Simulation summary

At the r2SCAN level, monoclinic KNa2POS3 (Cm) (under 1 GPa pressure) shows a volume of 21.1 Å³/atom. According to r2SCAN, CrTiCoSi (F-43m) (remark: doubtful: the run may have ended in a false, metastable or unconverged electronic or spin state) has a volume of 13.0 Å³/atom. According to PET-OMAD-S (machine-learned potential), tetragonal Ag2CuVTe4 (P-42m) has a volume of 29.1 Å³/atom. At the PET-OMat-S (machine-learned potential) level, orthorhombic MoV5 (Cmmm) shows a volume of 13.8 Å³/atom. At the r2SCAN level, cubic K2HgTe (Fm-3m) shows a volume of 35.7 Å³/atom. At the r2SCAN level, tetragonal Ag2CdGeS4 (I-4) shows a volume of 23.1 Å³/atom. At the r2SCAN level, tetragonal LaIrAs (I4_1md) (-1% equibiaxial strain in (100)) shows a volume of 22.0 Å³/atom. According to r2SCAN, orthorhombic GeO2 (Fddd) has a volume of 10.4 Å³/atom. In experiments on GeO2 (P42/mnm), the volume is 9.26 Å³/atom (diffraction). At the SCAN+rVV10 level, monoclinic MgZn3S2Se2 (Pm) shows a volume of 21.5 Å³/atom. According to HSE12s, orthorhombic MoIr5 (Cmmm) (under 16 GPa pressure) has a volume of 13.5 Å³/atom. At the PBEsol level, tetragonal GaGe2Sb (I-42d) (under 3 GPa pressure) shows a volume of 24.7 Å³/atom. According to r2SCAN, orthorhombic BaSr3H4N4 (Imm2) has a volume of 15.8 Å³/atom. At the LDA level, vulcanite CuTe (Pmmn) (+4.5% equibiaxial strain in (001)) shows a volume of 21.8 Å³/atom. When unstrained CuTe (Pmmn) is measured, the volume is 22.45 Å³/atom (diffraction). According to r2SCAN, rhombohedral LiGeF3 (R3m) has a volume of 13.1 Å³/atom. According to LDA, Zn3TeS2 (I212121) (+1% biaxial strain in the (001) plane) has a volume of 19.6 Å³/atom. At the r²SCAN+D3(BJ) level, tetragonal Y2GeMoO8 (I-4) shows a volume of 11.8 Å³/atom. According to BEEF-vdW, monoclinic Pt8AgAu (P2/m) has a volume of 16.4 Å³/atom. According to HSE06, rhombohedral CaHfO3 (R-3) has a volume of 13.5 Å³/atom. At the r²SCAN+D3(BJ) level, Ba2AlTaO6 (Fm-3m) shows a volume of 12.6 Å³/atom. According to r2SCAN, tetragonal CsRbGeBr2Cl2 (I4mm) has a volume of 36.2 Å³/atom. At the PET-OMat-S (machine-learned potential) level, orthorhombic SrO2 (Cmcm) shows a volume of 17.7 Å³/atom. Measurements on SrO2 (I4/mmm) find a volume of 13.76 Å³/atom (diffraction). At the r2SCAN level, orthorhombic LaZnAl2Ge (Fmm2) shows a volume of 19.9 Å³/atom. At the optB88-vdW level, tetragonal IrRhPt10 (I4/mmm) shows a volume of 15.5 Å³/atom. At the HSE06 level, rhombohedral HgCu (R-3m) shows a volume of 16.5 Å³/atom. According to PBEsol, B2NAs (P-4m2) has a volume of 9.5 Å³/atom. At the BEEF-vdW level, cubic MgScRuCu (F-43m) shows a volume of 16.3 Å³/atom. According to PET-MAD-S 1.6 (machine-learned potential), tetragonal Ca2HgNSb (P4/mmm) has a volume of 21.8 Å³/atom. According to HSE06, tetragonal Ca2HfS4 (I4/mmm) has a volume of 24.3 Å³/atom. At the rev-vdW-DF2 level, tetragonal RbNaCaH4 (I4mm) shows a volume of 18.7 Å³/atom. At the PET-OMat-S+D3(BJ) (machine-learned potential) level, tetragonal AuCd2AlS4 (I-42m) shows a volume of 22.7 Å³/atom. According to r2SCAN, HfGe2 (Cmcm) (-4.5% biaxial strain in the (010) plane) has a volume of 16.9 Å³/atom. Measurements on unstrained HfGe2 (Cmcm) find a volume of 18.03 Å³/atom (diffraction). According to vdW-DF2, cubic TiIrZnCu (F-43m) has a volume of 15.1 Å³/atom.